At the rSCAN level, Ba4CuAuSb2 in P4/mmm (in the unit cell of Ba4CuAuAs2) shows a hole eff. mass (directional harmonic avg.) of 0.132 m₀.

According to rVV10, C2H6Se2 in P212121 (remark: doubtful) has an effective mass of electrons of 0.97 m₀.

According to PBEsol, USb2 in P4/nmm (uniaxially strained by +1.5% along [110]) has a density of electronic states g(E) within roughly 0.4 eV on either side of the Fermi level of 2.172 states/eV per atom, a maximum site-projected spin moment of 1.788 Bohr magnetons, a strain energy per atom of 2.844 meV/atom and a uniaxial stress (+ tensile, − compressive) of 2.410 GPa. In the lab, unstrained USb2 (ZrSiS type, P4/nmm) shows an ordered moment of 1.9 μB (for U).

At the LDA level, C26H10F2N4S2 in P-1 (P = 2 GPa) shows a theoretical direct band gap of 0.438 eV.

According to r2SCAN, In4NPSb2 in R3m (under biaxial strain of -1.5% in the (0001) plane) has a volume of 26.9 Å³ per atom.

According to r2SCAN, Mo2Ni3Au3 in Pmmn has a ΔEf of 0.24 eV/atom.

At the r2SCAN level, ordered Mg0.5Hg0.25Cd0.25Te in P3m1 shows an absorption edge at α = 10 μm⁻¹ of 2.538 eV, an optical reflectivity at a wavelength of 589 nm of 23.75 %, a 589 nm refractive index of 2.879, an extinction coefficient at 589 nm of 0.237, a 193 nm refractive index of 1.620 and an extinction coefficient at 193 nm of 2.192.

At the PBEsol level, CuInGe2O6 in R3 shows a volume of 10.8 Å³ per atom.

According to HSE06, SC16 GaAs in Pa-3 (uniaxially strained by +2% along [110]) has a volume of 21.4 Å³ per atom. Experiment gives unstrained GaAs (F-43m) a volume of 22.59 Å³/atom (diffraction).

According to revTPSS, SnBr2 in P42/mnm (remark: doubtful: it includes the strain energy of another functional's geometry) has a ΔEf of -0.85 eV/atom. When SnBr2 (Pnma) is measured, the formation enthalpy is -260.2 kJ/mol (298 K).

According to GFN1-xTB (tight binding), hcp Cu in P63/mmc (+4.5% (0001) biaxial strain, out-of-plane dimension fixed) (remark: without LO-TO splitting) has a maximum zone-center phonon frequency (no LO-TO splitting) of 123 cm⁻¹.

According to PET-OMat-S (machine-learned potential), WSi2 in Pnma (under biaxial strain of +0.8% in the (001) plane) has a volume of 14.5 Å³ per atom. Measurements on unstrained WSi2 (I4/mmm) find a volume of 13.48 Å³/atom (diffraction).